Calculated properties

VAu in P4/mmm was studied in DFT-r2SCAN, where its product of resistivity and electron mean free path in the ab plane equals 5.353 10⁻¹⁶ Ω m² and its bulk resistivity × MFP, c direction equals 10.09 10⁻¹⁶ Ω m².

intermetallic CrMoCo8 in #83 was studied in PET-OMat-S (machine-learned potential) (remark: without LO-TO splitting), where its maximum zone-center phonon frequency (no LO-TO splitting) equals 244 cm⁻¹.

Within vdW-DF2, PtRhAl2 in I4/mmm is found to have a D(E) averaged from about 0.2 eV below to about 0.2 eV above E_F of 0.328 states/eV per atom and a mean carrier speed at the Fermi energy of 7.400 10⁵ m/s.

intermetallic Mg2RuIn2Ga in #12 was studied in DFT-r2SCAN, where its average volume per atom equals 19.5 Å³ per atom.

TaWS2Se2 in #187 was studied in DFT-r2SCAN, where its calculated E_gap equals 0.00 eV.

Within r²SCAN+rVV10, Rh3Sn in P63/mmc is found to have a D(E) averaged from about 0.2 eV below to about 0.2 eV above E_F of 0.784 states/eV per atom.

Within DFT (LDA), 2H-vanadium ditelluride is found to have a D(E) averaged from about 0.2 eV below to about 0.2 eV above E_F of 0.814 states/eV per atom, a degree of spin polarisation around E_F of -18.15 % and a maximum local spin moment of 0.560 μB.

BiSF in P3m1 was studied in HSE06+D3 (remark: doubtful: it relaxed to a cell whose proportions differ from the given one's by over 8%), where its calculated minimum direct band gap equals 2.354 eV.

Within BEEF-vdW, Hf3ScO2S2 in #156 is found to have a D(E) averaged from about 0.2 eV below to about 0.2 eV above E_F of 0.575 states/eV per atom.

Zn4S3Se in Pmm2 was studied in DFT-HSE06, where its formation enthalpy equals -0.94 eV/atom.

Ba4SSe3 in #65 (+1.2% biaxial strain in the (100) plane) was studied in DFT-PBEsol, where its ΔE vs. the undeformed cell equals 2.340 meV atom⁻¹ and its direction-averaged in-plane stress σ_ip (positive for tension) equals 0.898 GPa.

Within DFT-PBEsol, Bi2Ba2O2Te2S in #12 (remark: doubtful) is found to have a directional harmonic mean hole mass ⟨1/m_h*⟩⁻¹ of 0.408 mₑ.

Within DFT-r2SCAN, intermetallic Sr4MgAg in #123 is found to have a ρ(300 K) of 28.2 μΩ-cm.

magnesium cadmium zinc sulfide (MgCd2Zn2S5) in #44 (+0.5% biaxial strain in the (001) plane) was studied in DFT (LDA), where its calculated minimum direct band gap equals 1.442 eV.

Within DFT (LDA), hafnium selenide (HfSe) in #187 is found to have a formation enthalpy of -1.34 eV/atom.

Within PET-MAD-S 1.6 (machine-learned potential), intermetallic Nb6VAl in #65 is found to have an arithmetic mean of the Voigt and Reuss shear moduli of 49.03 GPa, a Young's modulus E in the Hill approximation of 131.4 GPa, a ν_VRH of 0.341, a v_L (polycrystal) of 5.157 km s⁻¹, a polycrystalline shear wave velocity of 2.536 km s⁻¹ and a θ_D from elastic constants of 327.8 K.

Within DFT-r2SCAN, Na2CdSiSe2Te2 in C2 is found to have a lowest zone-centre optic mode frequency (negative when imaginary) of 48.06 cm⁻¹, an average ε_∞ of 6.034 and an orientationally averaged refractive index in the long-wavelength limit of 2.457.

Within PET-OMat-S (machine-learned potential), magnesium beryllium mercury telluride (MgBeHg2Te4) in #121 is found to have a lowest zone-centre optic mode frequency (negative when imaginary) of 30.35 cm⁻¹.

Within PBE0-1/3+SOC, Zn3Te2Cl2 in I213 is found to have a ν_VRH of 0.381.

Within WC, Pb3SSe2 in #164 is found to have a formation enthalpy of -0.54 eV/atom.

wurtzite-derived Mg2SbN3 in Cmc21 was studied in TASK, where its calculated E_gap equals 2.70 eV.

intermetallic Pt2NiCuAl2 in #160 (+2.25% shear strain between [1-100] and [11-20]) was studied in DFT-HSE06, where its D(E) averaged from about 0.2 eV below to about 0.2 eV above E_F equals 0.298 states/eV per atom, its ΔE vs. the undeformed cell equals 0.206 meV atom⁻¹ and its shear stress equals 0.143 GPa.

Within BEEF-vdW, LiH (lithium hydride) in #160 (-4.5% biaxial strain in the (0001) plane) is found to have a ΔE vs. the undeformed cell of 13.33 meV atom⁻¹ and a direction-averaged in-plane stress σ_ip (positive for tension) of -5.981 GPa.

Within optB86b-vdW, B5PAsSb3 in #160 (-0.75% biaxial strain in the (10-10) plane) is found to have a calculated E_gap of 0.46 eV.

Within DFT-HSE06, Ca2PdPtH8 in C2/m is found to have a calculated minimum direct band gap of 2.708 eV.

Al2Te3Se2 in #8 was studied in DFT-r2SCAN, where its largest normal-mode wavenumber at the simulation cell's Brillouin-zone center equals 378.0 cm⁻¹ and its enthalpy of mixing ΔH_mix from the I4/m end members Al2Se5 and Al2Te5 equals 73.79 meV atom⁻¹.

LiIrO2 in P-3m1 was studied in DFT-PBEsol (remark: doubtful), where its directional harmonic mean hole mass ⟨1/m_h*⟩⁻¹ equals 1.871 mₑ.

Al2Ga2PSbAs2 in #42 was studied in MS2, where its average volume per atom equals 23.7 Å³ per atom.

Within MACE-MPA-0+D3(BJ) (machine-learned potential), lithium bismuth titanium oxide (LiBiTi2O6) in #99 is found to have an average volume per atom of 12.8 Å³ per atom.

rubidium niobium fluoride (RbNbF3) in #221 was studied in r²SCAN+D3(BJ) (remark: doubtful: the cells may be in different spin or electronic states, so their differences needn't come from the stated change), where its average volume per atom equals 16.0 Å³ per atom.

Within DFT-PBEsol, scandium indium oxide (Sc6In2O) in #225 is found to have a D(E) averaged from about 0.2 eV below to about 0.2 eV above E_F of 1.025 states/eV per atom, an arithmetic mean of the Voigt and Reuss shear moduli of 46.55 GPa, a Young's modulus E in the Hill approximation of 117.6 GPa, a c11 of 127.1 GPa, a c12 of 60.29 GPa and a c44 of 58.17 GPa.

When ZrGeO4 (I41/a) is measured, the bulk modulus is 238 GPa (high-pressure angle-dispersive powder X-ray diffraction). ZrGeO4 (zirconium germanate) in #65 was studied in SevenNet-0 (machine-learned potential), where its bulk modulus B equals 196 GPa.